DFT results

With GLLB-SC, we obtain for Sn₂Ge₂Te₃S₃ (P2₁, No. 4) a hole mass (harmonic mean over directions) of 0.651 m_e.
With DFT (LDA), we obtain for a sheet of PtS2 (P-3m1) (2 layers) an ionization potential of 5.70 eV.
With DFT-PBEsol, we obtain for CuBiOTe (P4/nmm, No. 129) a lattice constant a of 4.001 Å and a lattice constant c of 9.516 Å. Measurements on it find a = 4.035, c = 9.516 Å (polycrystal, X-ray diffraction).
Calculations on the neutral V_{B} defect (next to 1 As and 3 Sb) in B₂SbAs (R3m, No. 160) (supercell size: 32 atoms) with LAK yield a theoretical gap between filled and empty levels of 0.000 eV.
With r2SCAN+SOC, we obtain for Y₂ScInN₄ (R-3m, No. 166) (remark: doubtful) a hole mass (harmonic mean over directions) of 0.436 m_e.
With DFT (LDA), we obtain for layered LiTiO₂ (11-20) (4.3 Å slab) a work function of 3.06 eV.
With PBEsol+U, we obtain for the Nb_{W} defect in MnWO₄ (P2/c, No. 13) (site fraction 1/4) a net spin moment of the cell of 19 μB and a largest spin moment on one atom of 4.459 μB.
Calculations on ZnZrO₃ (11-20) (R3c, No. 161) (10.6 Å slab) with DFT-PBEsol yield an electron affinity of 3.69 eV.
With DFT-PBEsol, we obtain for the P_{O} defect (site 1 of 2) in GeSiO₄ (C222₁, No. 20) (site fraction 1/16) a net spin moment of the cell of 1 μB and a largest spin moment on one atom of 0.355 μB.
Calculations on MgMnGe (100) (P4/nmm, No. 129) (7.8 Å slab) with DFT-PBE yield a surface energy of 1.30 J/m2.
Calculations on PtCoCu4Ni2 (P4/mmm) with DFT-PBE yield a density of states within about 0.4 eV of the Fermi level of 1.138 states/eV per atom, a spin polarisation near the Fermi level of -48.55 %, a largest spin moment on one atom of 1.759 μB and an energy of mixing from PtCoNi6 and PtCoCu6 in the P4/mmm structure of 39.76 meV/atom.
Calculations on the (0001) surface of 4H-Ge (P63/mmc) (13.4 Å film, hydrogen-capped) with HSEsol yield a theoretical band gap of 0.73 eV.
Calculations on the (100) surface of cristobalite-type AlPO4 (I-4) (10.2 Å film) with DFT-PBE yield an ionization potential of 8.37 eV.
Calculations on rhombohedral Sb with PBE+D4 (remark: doubtful) yield a density of states within about 0.2 eV of the Fermi level of 0.062 states/eV per atom.
Calculations on the neutral V_{As} defect in Al₂SbAs (P-4m2, No. 115) (supercell size: 32 atoms) with DFT-PBEsol (remark: doubtful) yield a net spin moment of the cell of 0.223 μB and a largest spin moment on one atom of 0.007 μB.
With DFT-PBE, we obtain for the Bi_{Sn} defect in SnSi₄C₅ (I-4m2, No. 119) (site fraction 1/5) a lattice constant a of 3.193 Å, a lattice constant c of 22.76 Å, a mean distance from the doped site to its 4 nearest neighbours of 2.205 Å and a change in volume per atom of 0.594 %.
Calculations on GaAlN₂ (11-20) (P3m1, No. 156) (4.7 Å slab) with DFT-PBEsol yield an ionization potential of 5.52 eV.
With DFT-PBE, we obtain for the (11-20) surface of rhombohedral LaGaO3 (R-3c) (5.6 Å film) an electron affinity of 2.92 eV.
With DFT (LDA), we obtain for Ta substituting for Nb in rhombohedral KNbO3 (R3m) (1 in 9) (remark: doubtful: it includes the strain energy of another functional's geometry) a substitution energy of -1.18 eV.
With SevenNet-l3i5 (machine-learned potential), we obtain for the neutral Gaᵢ defect in LaPd₂Ga₃ (P6/mmm, No. 191) (relative to the pure elements, supercell of 36 atoms) a formation energy of 1.18 eV.
With MACE-MPA-0 (machine-learned potential), we obtain for the (100) surface of SiGe (Iba2) (13.5 Å film, hydrogen-capped) a surface energy relative to the bulk and H2 molecules of 0.090 J/m².
Calculations on Pd₃Zn (P6₃/mmc, No. 194) with DFT-PBEsol yield a theoretical band gap of 0.00 eV.
Calculations on Ta₅NbN₆ (10-10) (P-62m, No. 189) (13.5 Å slab) with DFT-r2SCAN yield a density of states within about 0.2 eV of the Fermi level of 0.290 states/eV per atom.
Calculations on YH₃O₃ (P6₃/m, No. 176) with WC (remark: doubtful: it includes the strain energy of another functional's geometry) yield a formation energy of -2.11 eV/atom. Experimentally, it has a formation enthalpy of -1431 kJ/mol (hexagonal).
With SevenNet-l3i5 (machine-learned potential), we obtain for the (010) surface of CaZrCo4Si4 (C2/m) (5.7 Å film) a surface energy of 1.80 J/m2.
Calculations on TiB (Pnma) with LDA (VWN) yield a theoretical band gap of 0.00 eV. Experiment gives it a band gap of 0 eV (a metal, no gap).
With SevenNet-0 (machine-learned potential), we obtain for YPaO₄ (110) (I4₁/amd, No. 141) (7.5 Å slab) a surface energy of 1.06 J/m2.
Calculations on the I_{Te} defect (6-fold site) in Sb₂SeTe₂ (C2/m, No. 12) (site fraction 1/12) with PBE+D3(BJ) yield a substitution energy of -0.06 eV.
Calculations on a two-dimensional (2D) nanosheet of Y₂ClF with DFT-PBE yield a work function of 3.89 eV.
Calculations on TiSi2-type TiGe₂ (010) (13.0 Å slab) with DFT-PBE yield a theoretical band gap of 0.00 eV. As measured, bulk TiGe2 (Fddd) has a band gap of 0 eV (metallic, no gap).
With PET-OMat-S (machine-learned potential), we obtain for GeSi₃ (Cmcm, No. 63) a volume of 21.1 Å³/atom.
With DFT-PBEsol, we obtain for CsAsF₆ (11-20) (R-3, No. 148) (11.1 Å slab) a theoretical band gap of 4.73 eV.